crystal & symmetry & case & method & remark & result & measured \\
\hline
CsZnCdBO3Cl2 & R3, #146 & - & DD-r2SCANH & - & calculated electronic band gap 7.1 eV & - \\
Cr6WSi & Pm-3, #200 & - & HSEsol & - & N(E) within ~0.2 eV of E_F 0.428 states/eV per atom & - \\
Pb2CaB6O12 & R-3, #148 & -0.75% biaxial strain in the (0001) plane & r2SCAN+rVV10 & - & electron effective mass 2.32 m0 & - \\
Co3CuAl4 & P4/mmm & +2.4% uniaxial strain along [100] & DFT-r2SCAN & - & calculated electronic band gap 0.0 eV & - \\
C2H6Zn & P21/c & at 3 GPa & DFT (LDA) & doubtful & electron effective mass 1.79 m0 & - \\
Pb4Fe3O8Cl & P4/mmm & at 3 GPa & WC & - & magnetic moment per atom 0.8 μB/atom & - \\
Ni3N & P6322 & +1% uniaxial strain along [1-100] & DFT-r2SCAN & - & mean atomic volume 10 Å³ per atom & - \\
ZrNbC2 & P-6m2, #187 & at 5 GPa & DFT-PBEsol & - & mean atomic volume 12 Å³ per atom & - \\
HfFe2 & Fd-3m & - & HISS & - & magnetic moment per atom 1.3 μB/atom & saturation moment per atom = 1.12 μB (4.2 K, saturation magnetization) \\
PtMo2Se2Te4 & P-6m2, #187 & -2% biaxial strain in the (0001) plane & rev-vdW-DF2 & - & N(E) within ~0.2 eV of E_F 0.398 states/eV per atom; strain energy 8.588 meV per atom; average in-plane normal stress (+ tensile, − compressive) -2.698 GPa & - \\
Ba2InP2 & Cmc2_1, #36 & +1% biaxial strain in the (001) plane & DFT-r2SCAN & - & mean atomic volume 33 Å³ per atom & - \\
MgHg2S3 & Cm, #8 & Cm order & DFT (LDA) & doubtful: it includes the strain energy of another functional's geometry & E_form -0.7 eV/atom & - \\
KNaTa2O6 & Amm2, #38 & - & DFT (LDA) & doubtful: it includes the strain energy of another functional's geometry & E_form -3.0 eV/atom & - \\
PtAl & P6_3/mmc, #194 & - & DFT-r2SCAN & - & N(E) within ~0.2 eV of E_F 0.236 states/eV per atom; mean carrier speed at the Fermi energy 10.38 10⁵ m/s; G_Hill 40.56 GPa; Hill-averaged Young's modulus 112.2 GPa; second-order elastic constant C11 176.2 GPa; second-order elastic constant C12 157.1 GPa & - \\
C3BrN & P2_1/m, #11 & at 4 GPa & rev-vdW-DF2 & - & electron effective mass 0.79 m0 & - \\
Ag5Cu3 & I4mm, #107 & - & r2SCAN+SOC & - & N(E) within ~0.2 eV of E_F 0.249 states/eV per atom & - \\